Simulation summary

| formula | space group | case | method | remark | result | measured |
|---|---|---|---|---|---|---|
| ZrTa2 | Fd-3m | neutral tantalum on the zirconium site (Ta_{Zr}), 24-atom host supercell, Zr-rich regime | r2SCAN+SOC | - | formation enthalpy 0.1 eV | - |
| MgZnO2 | Pmmn | - | mBEEF | - | calculated VBM–CBM gap 3.1 eV | MgZnO2 (alloy, P63mc): band gap = 4.5 eV (film) |
| ZrAgZn2 | P4/mmm | - | r²SCAN | - | lattice parameter a 3.109 Å; lattice parameter c 6.988 Å | - |
| Fe2Pt5Ge | Pbam | substitutional aluminum impurity at the germanium site (Al_{Ge}), site fraction 1/4 | PBEsol+DMFT | - | highest long-lived on-site d-electron moment in the paramagnetic (PM) phase 2.818 Bohr magnetons; instantaneous d-shell moment (maximum over sites) 2.961 Bohr magnetons | - |
| Rb2Bi2O5 | P1 | - | AM05 | doubtful: a reported test of magnetic order or of stability may not show what is said of it | mean atomic volume 22 Å3/atom | - |
| Ca3Ga2Ge4 | C2/m | (010) surface plane, 4.1 Å thick film | r²SCAN | - | VBM depth below vacuum 3.8 eV | - |
| BaZn2AlSn | I4mm | - | r²SCAN | - | lattice parameter a 4.638 Å; lattice parameter c 11.21 Å | - |
| Ag2ZnF5 | Cmcm | (001) surface plane, 15.9 Å thick film | r2SCAN+D3(BJ) | - | WF 7.0 eV | - |
| Zr3In2Al | P4/mmm | - | r2SCAN+SOC | - | D(E) averaged from about 0.4 eV below to about 0.4 eV above EF 0.632 states/eV per atom | - |
| Ca3SnF2 | Cmcm | substitutional sodium impurity at the calcium site (Na_{Ca}) (4-fold site), site fraction 1/12 | HSEsol | - | calculated maximum gap around the Fermi energy 1.265 eV; calculated HOMO-LUMO gap 0.000 eV; net spin magnetization integrated over the cell 1 Bohr magnetons; maximum site-projected spin moment 0.194 Bohr magnetons | - |
| monoclinic 1T'-WTe2 | - | - | optPBE-vdW | - | D(E) averaged from about 0.4 eV below to about 0.4 eV above EF 0.267 states/eV per atom | - |
| BaZnIn3 | I4mm | - | HSE | doubtful: it includes the strain energy of another functional's geometry | formation energy per atom -0.4 eV atom⁻¹ | - |